First-principles data

Within MACE-MPA-0 (machine-learned potential), In₂Na₂O₃Se (Imm2, #44) is found to have a bulk modulus of 53 GPa.
Within rev-vdW-DF2, C₂GeSi (P-6m2, #187) (-0.75% biaxial strain parallel to (10-10)) is found to have a lowest optical phonon at the zone centre (negative if imaginary) of 47.25 cm⁻¹.
A sheet of ZrS2 (+1.2% uniaxial strain in its plane, at right angles to a shortest lattice vector) was studied in GGA-PBEsol, where its mean distance to the nearest neighbour equals 2.550 Å, its height between the outermost atoms equals 2.881 Å, its shortest distance from S to its first shell of neighbours equals 2.550 Å, its longest distance from S to its first shell of neighbours equals 2.560 Å and its transverse strain in the plane equals -0.219 %.
Experimentally, unstrained NaH (Fm-3m) has a volume of 14.53 Å³/atom (diffraction). B1 sodium hydride (-2.25% biaxial strain parallel to (001)) was studied in PBE+D4, where its volume equals 13.3 Å³/atom.
Within HSE06@PBE, Cl₆Mg₂Zn (C2/m, #12) (-1% biaxial strain parallel to (001)) is found to have a calculated band gap of 6.19 eV.
When InAs (P63mc) is measured, the highest zone-centre phonon is 217.2 cm⁻¹ (nanostructure, 78 K, Raman scattering). wurtzite indium(III) arsenide (P6₃mc, #186) (shear strain of +0.75% between the [1-100] and [11-20] directions) was studied in GGA-PBEsol (remark: without LO-TO splitting), where its highest zone-center phonon frequency equals 218 cm-1.
Nd₂CuO₄ (neodymium cuprate) (I4/mmm, #139) (+1.5% biaxial strain parallel to (001)) was studied in GGA-PBEsol, where its net magnetic moment equals 0.80 μB/atom.
Within GGA-PBE, N₆Nb₅Zr (Cmmm, #65) is found to have a calculated band gap of 0.00 eV.
CePb₂S₆W (P4/mmm, #123) was studied in SevenNet-0 (machine-learned potential), where its formation energy equals -0.57 eV/atom.
In₂Te₅ (diindium pentatelluride) (I4/m, #87) was studied in PET-OMat-S (machine-learned potential), where its lowest optical phonon at the zone centre (negative if imaginary) equals 47.63 cm⁻¹.
Within LAK, CaF2-type cobalt disilicide (external pressure of 10 GPa) is found to have a density of states within about 0.2 eV of the Fermi level of 0.310 states/eV per atom and a mean Fermi velocity of 7.991 10⁵ m/s.
TaN (tantalum mononitride) (P6₃mc, #186) was studied in GGA-PBE, where its density of states within about 0.2 eV of the Fermi level equals 0.196 states/eV per atom.
Measurements on Mo2S3Se (alloy, P63/mmc) find an optical gap of 1.79 eV (1 layer, photoluminescence). Within LDA, Mo₂S₃Se (P2/m, #10) is found to have a calculated band gap of 0.62 eV.
PtS₂Se₂Sn (Pm, #6) (external pressure of 4 GPa) was studied in PBE+D3(BJ) (remark: without LO-TO splitting), where its highest zone-center phonon frequency equals 320 cm-1.
Hg₅MgS₆ (P3m1, #156) was studied in PET-OMat-S (machine-learned potential), where its elastic constant C44 equals 14.89 GPa.
Within PBEsol+D3, Zn4TeSe3 (P-43m) (at 4 GPa) is found to have a hole mass (harmonic mean over directions) of 0.205 m_e.